PPtRh in F-43m was studied in DFT-r2SCAN, where its bulk modulus equals 236 GPa. La3Co4Si2B2Br in I-4m2 was studied in DFT-PBEsol, where its bulk modulus equals 97 GPa. Er<sub>2</sub>Si<sub>3</sub>Zn in Fmmm was studied in DFT-r2SCAN, where its bulk modulus equals 102 GPa. V5Ni2Si in Pmm2 was studied in DFT-r2SCAN, where its bulk modulus equals 214 GPa. SSb in P2<sub>1</sub>/c was studied in r²SCAN+rVV10, where its bulk modulus equals 13 GPa. AgGaP<sub>2</sub>S<sub>6</sub> in P-31c was studied in r²SCAN+rVV10, where its bulk modulus equals 35 GPa. Within r²SCAN+U, AsBK<sub>2</sub>MnO<sub>6</sub> in P2<sub>1</sub> is found to have a bulk modulus of 39 GPa. LaO<sub>6</sub>RbTi<sub>2</sub> in Pm-3m was studied in r²SCAN+rVV10, where its bulk modulus equals 194 GPa. SiTeS in P21/c was studied in r²SCAN+rVV10, where its bulk modulus equals 14 GPa. Y4Ge3 in I-43d was studied in r²SCAN+rVV10, where its bulk modulus equals 74 GPa. N<sub>2</sub>V<sub>3</sub> in R-3c was studied in DFT-r2SCAN, where its bulk modulus equals 300 GPa. CaCrO<sub>4</sub> in I4<sub>1</sub>/amd was studied in DFT-r2SCAN, where its bulk modulus equals 80 GPa. In experiments on it, the bulk modulus is 103.7 GPa (powder, energy-dispersive X-ray diffraction in a diamond anvil cell). Within DFT-r2SCAN, Ge<sub>3</sub>In<sub>4</sub>Ni<sub>7</sub> in P6/m is found to have a bulk modulus of 127 GPa. C<sub>3</sub>Lu<sub>2</sub>N<sub>6</sub> in C2/m was studied in DFT-r2SCAN, where its bulk modulus equals 118 GPa. AlFeV<sub>10</sub> in P-3m1 was studied in DFT-r2SCAN, where its bulk modulus equals 138 GPa. Within r²SCAN+rVV10, K<sub>2</sub>MgS<sub>4</sub>Si in I-42m is found to have a bulk modulus of 33 GPa. Within r²SCAN+U, KFeSi4O10 in P21212 is found to have a bulk modulus of 41 GPa. Cs<sub>2</sub>GaSSe<sub>4</sub>Ta in C2 was studied in r²SCAN+rVV10, where its bulk modulus equals 19 GPa. As<sub>5</sub>BiGa<sub>9</sub>Ge<sub>2</sub>Si in C2 was studied in DFT-r2SCAN, where its bulk modulus equals 63 GPa. Na<sub>2</sub>Os<sub>4</sub>Si<sub>4</sub>Th in I4/mmm was studied in DFT-r2SCAN, where its bulk modulus equals 90 GPa. Within DFT-r2SCAN, Pb2As2O7 in Imma is found to have a bulk modulus of 164 GPa. GeMnPt in P-62m was studied in DFT-r2SCAN, where its bulk modulus equals 140 GPa. Within r²SCAN+rVV10, C<sub>15</sub>GeSi<sub>14</sub> in Cm is found to have a bulk modulus of 227 GPa. MnFeSi2 in P21 was studied in DFT-r2SCAN, where its bulk modulus equals 193 GPa. Within r²SCAN+U, LaBiO3 in C2/m is found to have a bulk modulus of 63 GPa. Within DFT-r2SCAN, YReB4 in Pbam is found to have a bulk modulus of 238 GPa. Within DFT-r2SCAN, GePdS in Pca2<sub>1</sub> is found to have a bulk modulus of 118 GPa. Within r²SCAN+rVV10, AgFSSr in P4/nmm is found to have a bulk modulus of 69 GPa. Within r²SCAN+rVV10, AsGe<sub>2</sub>Tc<sub>3</sub> in Pnma is found to have a bulk modulus of 210 GPa. Within DFT-r2SCAN, TaCu3Po3Se in Cm is found to have a bulk modulus of 44 GPa. Within r²SCAN+rVV10, O<sub>6</sub>PuS in P2<sub>1</sub>/c is found to have a bulk modulus of 26 GPa. Within r²SCAN+rVV10, Ag<sub>2</sub>S<sub>2</sub>SnTe<sub>2</sub>Zn in Fmm2 is found to have a bulk modulus of 54 GPa.